Computed values

CHGNet 0.3.0+D3(BJ) (machine-learned potential) gives rhombohedral rubidium dibromoiodide [R-3m] (+2.4% uniaxial strain along [0001]) an atomic volume of 51 Å³/atom.
HISS predicts that orthorhombic AlCu<sub>3</sub>Pt [Imm2] has an atomic volume of 13 Å³/atom.
PBEsol gives orthorhombic ZnMgTe<sub>2</sub> [Pmn2<sub>1</sub>] (+1% uniaxial strain along [100]) an atomic volume of 31 Å³/atom.
PET-OMat-S (machine-learned potential) predicts that rhombohedral cobalt(III) selenide [R-3] has an atomic volume of 17 Å³/atom.
HSE06+D3 predicts that trigonal Al<sub>6</sub>Te<sub>2</sub>Se<sub>3</sub>S [P3m1] (-1% biaxial strain in the (0001) plane) has an atomic volume of 26 Å³/atom.
PBEsol gives FeTi2Ga2 [P4/mbm] an atomic volume of 15 Å³/atom.
PBEsol predicts that trigonal Ge<sub>5</sub>SnS<sub>5</sub>Se [P3m1] has an atomic volume of 20 Å³/atom.
PBEsol predicts that trigonal PdRbCsSi<sub>2</sub> [P3m1] has an atomic volume of 42 Å³/atom.
r²SCAN0 gives tetragonal CdRbCl<sub>2</sub>Br [P4/mmm] (+1% uniaxial strain along [001]) an atomic volume of 30 Å³/atom.
r2SCAN gives ilmenite cadmium metastannate [R-3] (-2.4% uniaxial strain along [1-100]) an atomic volume of 13 Å³/atom.
r2SCAN gives Ag3Co3Al [R3m] (spins ferromagnetic) (remark: doubtful) an atomic volume of 14 Å³/atom.
PBEsol+D3 gives Ga2SiSe [I-42d] an atomic volume of 23 Å³/atom.
PET-OMat-S (machine-learned potential) gives hexagonal Sc<sub>7</sub>P<sub>3</sub> [P6<sub>3</sub>mc] an atomic volume of 20 Å³/atom.
LDA gives monoclinic Hf<sub>2</sub>TaS<sub>2</sub>Se<sub>4</sub> [Cm] an atomic volume of 21 Å³/atom.
LAK gives monoclinic silver carbonate (-0.75% uniaxial strain along [100]) an atomic volume of 13 Å³/atom. As measured, unstrained Ag2CO3 (P21/m) has a volume of 12.57 Å³/atom (diffraction).
LDA predicts that MgHgCdS3 [P3m1] has an atomic volume of 24 Å³/atom.
PBEsol gives tetragonal Pt<sub>2</sub>YGe<sub>2</sub> [I4/mmm] an atomic volume of 18 Å³/atom.
N12 predicts that tetragonal Hg<sub>4</sub>Na<sub>2</sub>KCsP<sub>4</sub> [I4mm] has an atomic volume of 26 Å³/atom.
PBEsol predicts that rhombohedral FeRbF<sub>6</sub> [R-3m] has an atomic volume of 15 Å³/atom.
PBEsol gives monoclinic Tl<sub>2</sub>GeBr<sub>3</sub>Cl<sub>2</sub>I [Cm] an atomic volume of 29 Å³/atom.
SOGGA11 predicts that hexagonal Sn<sub>2</sub>InPd<sub>3</sub> [P-6m2] (at 4 GPa) has an atomic volume of 20 Å³/atom.
r²SCAN+rVV10 predicts that GePb8C3 [P3m1] (-1% biaxial strain in the (0001) plane) has an atomic volume of 26 Å³/atom.
PBEsol gives orthorhombic ZnCo<sub>2</sub>Sc<sub>2</sub> [Immm] an atomic volume of 15 Å³/atom.
MACE-MPA-0 (machine-learned potential) gives trigonal Zn<sub>2</sub>Au<sub>2</sub>Ba<sub>3</sub>P<sub>4</sub> [P-3m1] an atomic volume of 25 Å³/atom.